Simulation summary

Crystal	Symmetry	System	Functional	Remark	Result	experiment
ordered Sn0.25Ge0.75Se	P3m1, no. 156	-	rVV10	-	ρ_calc 4.810 g/cm^3; average distance from each atom to its closest neighbor 2.647 angstrom; lattice parameter a 7.725 angstrom; c lattice constant 4.358 angstrom; average nearest-neighbor distance at the 3-coordinate Se site 2.675 angstrom	-
Ta-W-Nb compound Ta2W3Nb2	R-3m, no. 166	-	DFT (PBEsol)	-	mean atomic volume 17 Å³/atom	-
silica	C2221, no. 20	+3% uniaxial strain along [001]	DFT (PBEsol)	without LO-TO splitting	ω_max(Γ) 1229 1/cm	unstrained SiO2 (rutile (stishovite), P42/mnm): highest zone-centre phonon = 967 cm⁻¹ (Raman scattering)
Ag5AuIn2	I4/mmm	-	PET-OMAD-S (machine-learned potential)	-	heat of formation -0.1 eV per atom	-
Ti-Au-In compound TiAuIn	F-43m, no. 216	+3% biaxial strain in the (001) plane, other dimensions held	r²SCAN0	-	calculated bandgap energy 1.4 eV	-
copper silicide (Cu4Si)	I4/m, no. 87	+1.5% uniaxial strain along [001]	WC	-	density of electronic states g(E) within roughly 0.2 eV on either side of the Fermi level 0.266 states/eV per atom	-
Cd2GeSe4	I-42m, no. 121	+2.4% biaxial strain in the (001) plane	DFT (r2SCAN)	-	lowest zone-centre optic mode frequency (negative when imaginary) 50.22 1/cm; relative permittivity εr (electronic contribution, averaged over directions) 6.093; n_avg (long-wavelength limit, mean over directions) 2.468	-
Si6GeCSn4	C2	-1.2% biaxial strain in the (001) plane	HISS	-	mean atomic volume 22 Å³/atom	-
chromium nitride (Cr4N)	Cmmm, no. 65	-	DFT (r2SCAN)	-	mean atomic volume 10 Å³/atom	-
W-Pt-Ag compound WPtAg	P4/nmm, no. 129	-	PET-OMat-S (machine-learned potential)	-	Voigt–Reuss–Hill shear modulus 63.39 GPa; E_Hill 169.4 GPa; C11 338.1 GPa; C12 96.84 GPa; C13 116.0 GPa; C33 232.1 GPa	-
YTeO	Cmce	-	hybrid DFT (HSE06)	-	lowest zone-centre optic mode frequency (negative when imaginary) 50.30 1/cm	-
SrPtTe	I41md	-	hybrid DFT (HSE06)	-	K0 70 GPa	-
CdZn3S2Te2	Pm	-	DFT (PBEsol)	-	CBM effective mass 0.10 m₀	-
ZnSiO3	R3c	-	PBEsol+U	-	mean atomic volume 8 Å³/atom	ZnSiO3 (C2/c): volume = 11.05 Å³/atom (diffraction)
TiAuAg2	I4/mmm	-	DFT (PBEsol)	-	K0 144 GPa	-
Sr-La-Ni compound Sr2LaNi	P4mm, no. 99	-	DFT (r2SCAN)	-	ρab (phonon-limited, 300 K) 81.66 μΩ·cm; phonon-limited resistivity along the c axis at 300 K 85.98 μΩ·cm; electron-phonon coupling strength λ 0.544; average distance an electron travels between collisions at 300 K 3.194 nm	-